{"formula": "YRu2P2", "sg": "I4/mmm, No. 139", "case": "under uniaxial strain of +1% in the [001] direction", "xc": "PET-OMat-S (machine-learned potential)", "mean atomic volume [Å^3/atom]": 15.8}
{"formula": "Ba2TiSnO6", "sg": "P4/mmm, No. 123", "case": "under uniaxial strain of +1% in the [001] direction", "xc": "PBEsol", "calculated band gap [eV]": 2.46}
{"formula": "WMo3S4Se4", "sg": "Pm, No. 6", "case": "under biaxial strain of -1% in the (001) plane", "xc": "HSE06@PBE", "calculated band gap [eV]": 1.34}
{"formula": "Se", "sg": "R-3", "xc": "r2SCAN+D3(BJ)", "volumetric mass density [g/cm^3]": 4.807, "average nearest-neighbour interatomic distance [Å]": 2.368, "lattice parameter a [Å]": 11.25, "length of lattice vector c [Å]": 4.481, "shortest Se nearest-neighbor distance [Å]": 2.368, "experiment": "density 4.71 g/cm³ (rhombohedral Se6 (cyclohexaselenium), 293 K, X-ray density, X-ray diffraction), a = 11.4 Å (rhombohedral, X-ray diffraction)"}
{"formula": "ScWC2", "sg": "P63/mmc, No. 194", "xc": "PBEsol", "near-Fermi-level density of states (DOS, window half-width ≈ 0.2 eV) [states/eV per atom]": 0.667}
{"formula": "In3Ga2N2As3", "sg": "R3m, No. 160", "xc": "PBE", "volumetric mass density [g/cm^3]": 5.626, "average nearest-neighbour interatomic distance [Å]": 2.301, "lattice parameter a [Å]": 3.911, "length of lattice vector c [Å]": 49.24, "average N-site bond length (4 nearest neighbors) [Å]": 2.258}
{"formula": "Ga8PAs7", "sg": "Cm", "case": "+1.8% shear strain between [001] and [010]", "xc": "MACE-MPA-0 (machine-learned potential)", "E_strained − E_unstrained [meV atom⁻¹]": 0.926, "τ [GPa]": 0.708}
{"formula": "BaSrZr2O6", "sg": "Pmm2, No. 25", "xc": "PBEsol", "bulk modulus K [GPa]": 155}
{"formula": "InS", "sg": "C2/m, No. 12", "case": "under biaxial strain of +1% in the (010) plane", "xc": "HSE06", "calculated lowest direct band-gap energy E_dir [eV]": 1.992, "experiment": "unstrained InS (Pnnm): smallest direct gap 2.44 eV (single crystal, 300 K, optical measurements)"}
{"formula": "Cd8Se3Te5", "sg": "Pm, No. 6", "case": "ordered Pm structure with 54% unlike-atom pairs", "xc": "bond-order (force field)", "relative energy vs. the Pm ordering with 46% heteroatomic pairs [meV atom⁻¹]": -4.153}
{"formula": "Cr2Te3", "sg": "R-3, No. 148", "case": "under uniaxial strain of +2.4% in the [0001] direction", "xc": "HSE06", "calculated band gap [eV]": 0.00}
{"formula": "Co5PdNi", "sg": "Cm, No. 8", "case": "under biaxial strain of -1% in the (001) plane", "xc": "PBE", "near-Fermi-level density of states (DOS, window half-width ≈ 0.2 eV) [states/eV per atom]": 1.113, "spin polarisation near the Fermi level [%]": -73.82, "maximum local spin moment [μB]": 1.777, "E_strained − E_unstrained [meV atom⁻¹]": 2.121, "average of the two in-plane principal stresses (tension taken as positive) [GPa]": -2.905}